MS0 gives NaSr$_2$LaSe$_4$ (P2/m, #10) an E$_f$ of -2.04 eV atom⁻¹.
PBEsol gives MgAg2In (Fm-3m) an electron-phonon resistivity at 300 K of 6.3 μΩ-cm.
HSE06 gives Sr$_2$AlO$_3$H (I4mm, #107) a calculated band-gap energy of 5.25 eV.
r2SCAN gives K$_2$H$_2$S (I4/mmm, #139) a V/N of 20.5 Å^3/atom.
PET-MAD-S 1.6 (machine-learned potential) gives C11b Ti$_2$Pd ((110) in-plane biaxial strain of -0.75%) a V/N of 15.8 Å^3/atom. When unstrained Ti2Pd (I4/mmm) is measured, the volume is 16.00 Å³/atom (diffraction).
r²SCAN+SOC predicts that Ca$_2$IrInN (P4/mmm, #123) has a V/N of 19.8 Å^3/atom.
WC predicts that Ta$_2$GaC MAX phase (+2.4% (0001) biaxial strain, out-of-plane dimension fixed) has an average DOS within approximately ±0.2 eV of the Fermi level of 0.424 states/eV per atom.
HSE06 gives Pb$_5$S$_2$Se$_2$Te (R3m, #160) (uniaxial strain ε = -1% along [0001]) (remark: without LO-TO splitting) a highest optical phonon frequency at Γ of 223 cm⁻¹.
PBEsol predicts that Na$_3$LiZr$_2$Se$_6$ (C2/m, #12) has an E$_f$ of -1.30 eV atom⁻¹.
AFQMC predicts that Sr2H4Se3S (Cm) has a cohesion energy of 3.309 eV atom⁻¹.
HSE06 gives HfVCS (P$\bar{6}$m2, #187) an average DOS within approximately ±0.2 eV of the Fermi level of 0.325 states/eV per atom.
RPA@r²SCAN predicts that cubic SrF$_2$ (Fm$\bar{3}$m, #225) has an E$_f$ of -4.19 eV atom⁻¹. In experiments on SrF2 (Fm-3m), the formation enthalpy is -1214.6 kJ/mol (298 K).
PBEsol predicts that NbNi2 (P6/mmm) has a lowest zone-center optical phonon frequency (negative if imaginary) of 30.24 cm⁻¹.
r2SCAN predicts that Sr$_2$NbSnO$_6$ (I4/m, #87) has a crystal density of 5.879 g/cm3, a mean NN distance of 2.138 Å, a lattice parameter a of 5.727 Å, a cell parameter along the c axis of 8.318 Å and an average Nb-site bond length (6 nearest neighbors) of 2.014 Å.
PBEsol predicts that Ta$_2$W$_2$CN$_3$ (Pm, #6) has a V/N of 10.4 Å^3/atom.
PET-OMAD-S (machine-learned potential) gives ZnInGaS$_4$ (I$\bar{4}$, #82) a lowest zone-center optical phonon frequency (negative if imaginary) of 85.48 cm⁻¹.
HSE06 predicts that KGdPo$_2$ (P6$_3$/mmc, #194) has a calculated band-gap energy of 1.45 eV.
PBEsol predicts that Na3WO3F3 (R3) (remark: without LO-TO splitting) has a highest optical phonon frequency at Γ of 913 cm⁻¹.
PBEsol gives Pb$_2$Cd$_2$S$_3$Se (R$\bar{3}$m, #166) a lowest zone-center optical phonon frequency (negative if imaginary) of 47.48 cm⁻¹.
PBEsol on HSE06 bands + SOC gives Sc$_2$InGaN$_4$ (Cmmm, #65) an isotropically averaged electron mobility μ$_e$ at room temperature of 1408 cm² V⁻¹ s⁻¹.
r²SCAN+D3(BJ) predicts that BiSb$_3$P$_4$O$_4$ (P1, #1) has a lowest zone-center optical phonon frequency (negative if imaginary) of 44.07 cm⁻¹.
r2SCAN gives Li$_2$ThSnSe$_4$ (P2/m, #10) ((001) in-plane biaxial strain of -2%) an E(ε) − E(0) of 4.910 meV atom⁻¹ and an average in-plane stress (σ$_{xx}$ + σ$_{yy}$)/2 (tensile > 0) of -1.611 GPa.
r2SCAN predicts that LiScSnPbO$_6$ (R3, #146) (remark: doubtful) has a m$_h$* (harmonic average over directions) of 2.380 m_0.
r2SCAN predicts that Cr$_2$Mn$_3$Al (P4/mmm, #123) ((001) in-plane biaxial strain of +3%) (remark: without LO-TO splitting) has a highest optical phonon frequency at Γ of 392 cm⁻¹.